DFT results

Y replacing Ag (Y_{Ag}) in AgInTe2 (I-42d, #122) (substitution level 1/8) was studied in DFT-PBEsol (remark: doubtful), where its ΔE_sub equals -0.61 eV.
CN (010) (Pnnm, #58) (thickness t = 10.6 Å) was studied in r2SCAN+D3(BJ) (remark: doubtful: it includes the strain energy of another functional's geometry), where its surface energy equals 2.45 J/m².
La replacing Zr (La_{Zr}) in ZrNbO4F (P2221, #17) (substitution level 1/4) was studied in DFT-r2SCAN, where its cell spin magnetic moment equals 1 μB and its maximum site-projected spin moment equals 0.130 μB.
Within rev-vdW-DF2, Si replacing C (Si_{C}) (next to 6 Nb) in TaNb2MoC2 (P3m1, #156) (substitution level 1/8) is found to have a density of states within about 0.4 eV of the Fermi energy of 0.436 states/eV per atom.
Within DFT-r2SCAN, Br replacing S (Br_{S}) (site 3 of 3) in Rb2Ag4S3 (C2/m, #12) (substitution level 1/12) is found to have an a of 18.52 Å, a b-axis lattice constant of 4.252 Å, a unit-cell parameter c of 11.84 Å, a doped-site bond distance d_avg, averaged over the 3 nearest neighbours of 2.883 Å and a change in average atomic volume of 1.232 %.
TaMo6 (100) (I4/mmm, #139) (thickness t = 6.3 Å) was studied in DFT-HSE06, where its computed E_gap equals 0.00 eV.
Within DFT-r2SCAN, Sc4CoNi3 (P4/mmm, #123) (remark: doubtful) is found to have a bulk modulus of 110 GPa.
CeTi2O6 (11-20) (P-31m, #162) (thickness t = 7.6 Å) was studied in r2SCAN+rVV10, where its E_vac − E_CBM equals 5.26 eV.
When MgO2 (Pa-3) is measured, the optical gap is 4.41 eV (nanostructure, UV-Vis absorption). Pt replacing Mg (Pt_{Mg}) in MgO2 (Pa-3, #205) (with 6.25% platinum) was studied in r2SCAN0 (remark: doubtful: the cell's symmetry or starting geometry may have kept it from a lower structure), where its computed largest spacing between adjacent energy levels near the Fermi level equals 4.597 eV, its computed electronic gap between occupied and empty levels equals 4.597 eV, its cell spin magnetic moment equals 2 μB and its maximum site-projected spin moment equals 1.385 μB.
Pt4Sn3GeSe4 (P1) was studied in DFT-HSE06, where its computed E_gap equals 0.62 eV.
A neutral Fe vacancy in RuFeP4 (P2/m) (24-atom cell) was studied in MS-B86bl, where its computed electronic gap between occupied and empty levels equals 0.018 eV.
HfTiNbPd (110) (P4mm, #99) (thickness t = 9.2 Å) was studied in DFT-r2SCAN, where its density of states within about 0.2 eV of the Fermi energy equals 1.210 states/eV per atom.
Within SG4, a thin (100)-oriented layer of Sc5SiSe4 (~9 Å slab cut parallel to {310} of the cubic parent structure, with S occupying the outermost Se sites) is found to have a density of states within about 0.2 eV of the Fermi energy of 0.512 states/eV per atom.
Ge replacing Zn (Ge_{Zn}) in chalcopyrite ZnSnAs2 (substitution level 1/8) was studied in DFT-HSE06, where its computed electronic gap between occupied and empty levels equals 0.000 eV.
Within DFT-HSE06, S substituting for Cl (site 2 of 2) in Rb2NiCl5 (I4mm) (1 in 20) is found to have an a of 7.166 Å, a unit-cell parameter c of 9.690 Å, a mean nearest-neighbor distance d_NN of the dopant site of 2.128 Å and a change in average atomic volume of 0.514 %.
Within vdW-DF2, neutral antisite Ni on the Pt sublattice (Ni_{Pt}) (next to 4 Fe, 4 Ni and 4 Pt) in Fe2Pt3Ni3 (F222, #22) (32 atoms per supercell) is found to have a density of states within about 0.4 eV of the Fermi energy of 1.052 states/eV per atom, a degree of spin polarisation around E_F of -54.02 %, a cell spin magnetic moment of 36.31 μB and a maximum site-projected spin moment of 2.937 μB.
Within DFT-HSE06, SrMgZn2F8 (010) (Cmmm, #65) (thickness t = 7.0 Å) is found to have a computed lowest direct bandgap of 6.954 eV.
Within DFT-PBEsol, CrCoP (Pnma) is found to have a volume of 10.7 Å³ per atom.
ordered Hf0.2Ti0.8C (110) (I4/mmm, #139) (thickness t = 6.6 Å) was studied in DFT-r2SCAN, where its average distance from each atom to its closest neighbor equals 2.130 Å, its slab thickness between the outermost nuclei equals 4.559 Å and its shortest interatomic distance d_min equals 2.072 Å.
Within DFT-PBEsol, a neutral vacancy on the Au sublattice (V_{Au}) in CaAu2Si2 (I4/mmm, #139) (25 atoms per supercell) is found to have a density of states within about 0.4 eV of the Fermi energy of 0.322 states/eV per atom.
Al substituting for B in BaPt4B4 (I4/m) (1 in 12) was studied in rev-vdW-DF2 (remark: doubtful: it includes the strain energy of another functional's geometry), where its ΔE_sub equals -0.57 eV.
Within DFT-r2SCAN, La3PtTe2 (I4/mmm) is found to have an E_form of -1.60 eV per atom.
Within HSE12, a neutral vacancy on the O sublattice (V_{O}) in CaMn7O12 (Im-3, #204) (40 atoms per supercell) (remark: not the ground state) is found to have a cell spin magnetic moment of 56 μB and a maximum site-projected spin moment of 4.103 μB.
Within DFT-r2SCAN, ZrTa2WC4 (11-20) (R3m, #160) (thickness t = 4.7 Å) is found to have an average distance from each atom to its closest neighbor of 2.137 Å, a slab thickness between the outermost nuclei of 3.217 Å and a shortest interatomic distance d_min of 2.067 Å.